DFT results

Ca1 Co1 Fe1 P2 (I-4m2, No. 119), lattice parameters set to BaFeCoP2 values by GGA-PBEsol (remark: without LO-TO splitting) → maximum zone-center phonon frequency (no LO-TO splitting) 387 cm-1
Ag1 La1 S1 Se1 (P3m1, No. 156) by GGA-PBEsol (remark: without LO-TO splitting) → maximum zone-center phonon frequency (no LO-TO splitting) 299 cm-1
Cd1 Mg2 Te4 Zn1 (Cm, No. 8), uniaxially strained by -1.5% along [010] by GGA-PBEsol (remark: without LO-TO splitting) → maximum zone-center phonon frequency (no LO-TO splitting) 267 cm-1
P1 Sr1 Zn1 (C2/m, No. 12), lattice parameters set to CaZnP values by GGA-PBEsol (remark: without LO-TO splitting) → maximum zone-center phonon frequency (no LO-TO splitting) 318 cm-1
Be3Hg2ZnS6 (P3m1) by r²SCAN (remark: without LO-TO splitting) → maximum zone-center phonon frequency (no LO-TO splitting) 647 cm-1
Cd1 Mg1 S1 Se1 (Pmm2, No. 25) by r²SCAN (remark: without LO-TO splitting) → maximum zone-center phonon frequency (no LO-TO splitting) 334 cm-1
RbAu3Si (R3m) by DFT-LDA (remark: without LO-TO splitting) → maximum zone-center phonon frequency (no LO-TO splitting) 327 cm-1
fluorite-type CoSi2 (Fm-3m), +6.75% shear strain between [110] and [001] by GGA-PBEsol (remark: without LO-TO splitting) → maximum zone-center phonon frequency (no LO-TO splitting) 361 cm-1
Sr2HfS4 (Pbam) by r²SCAN (remark: without LO-TO splitting) → maximum zone-center phonon frequency (no LO-TO splitting) 337 cm-1
L12 VNi3 (Pm-3m, No. 221) by r²SCAN (remark: without LO-TO splitting) → maximum zone-center phonon frequency (no LO-TO splitting) 282 cm-1
Au8 F6 O1 (R-3, No. 148) by HSE (remark: without LO-TO splitting) → maximum zone-center phonon frequency (no LO-TO splitting) 469 cm-1
LiTe2S (Cm) by GGA-PBEsol (remark: without LO-TO splitting) → maximum zone-center phonon frequency (no LO-TO splitting) 396 cm-1
Hg1 Na2 S4 Si1 (I-42m, No. 121), uniaxially strained by -3% along [110] by HSE (remark: without LO-TO splitting) → maximum zone-center phonon frequency (no LO-TO splitting) 547 cm-1
Ga1 Ni1 Ru1 Zr1 (F-43m, No. 216) by HSE (remark: without LO-TO splitting) → maximum zone-center phonon frequency (no LO-TO splitting) 220 cm-1
As2 Ba2 Mn1 O2 Zn2 (I4/mmm, No. 139) by GGA-PBEsol (remark: without LO-TO splitting) → maximum zone-center phonon frequency (no LO-TO splitting) 376 cm-1
Be1 Cd2 Mg2 Te5 (R3m, No. 160) by r²SCAN (remark: without LO-TO splitting) → maximum zone-center phonon frequency (no LO-TO splitting) 465 cm-1
Au1 In4 Pd2 (C2/m, No. 12) by GGA-PBEsol (remark: doubtful: the k-mesh, or the interpolation on it, may be too coarse; without LO-TO splitting) → maximum zone-center phonon frequency (no LO-TO splitting) 168 cm-1
Al1 Ba2 O6 V1 (Fm-3m, No. 225) by GGA-PBEsol (remark: without LO-TO splitting) → maximum zone-center phonon frequency (no LO-TO splitting) 713 cm-1
HfTi5W2Zn4 (I4/mmm) by PET-OMat-S (machine-learned potential) (remark: without LO-TO splitting) → maximum zone-center phonon frequency (no LO-TO splitting) 274 cm-1
Cl6 Hg1 Pt1 (C2/m, No. 12), uniaxially strained by -3% along [001] by HSE06+D3 (remark: without LO-TO splitting) → maximum zone-center phonon frequency (no LO-TO splitting) 350 cm-1
zincblende aluminum antimonide, under biaxial strain of -3.6% in the (001) plane, other dimensions fixed by r²SCAN (remark: without LO-TO splitting) → maximum zone-center phonon frequency (no LO-TO splitting) 346 cm-1 [experiment: unstrained AlSb (F-43m): highest zone-centre phonon 319 cm⁻¹ (infrared reststrahlen reflectivity)]
N1 Sc2 (P-3m1, No. 164) by GGA-PBEsol (remark: without LO-TO splitting) → maximum zone-center phonon frequency (no LO-TO splitting) 470 cm-1
B2 In2 O4 S1 Se1 (Cm, No. 8) by GGA-PBEsol (remark: without LO-TO splitting) → maximum zone-center phonon frequency (no LO-TO splitting) 1448 cm-1
In1 N1 Zr2 (P63/mmc, No. 194), -1% equibiaxial strain in (11-20) by PET-OMAD-S (machine-learned potential) (remark: without LO-TO splitting) → maximum zone-center phonon frequency (no LO-TO splitting) 537 cm-1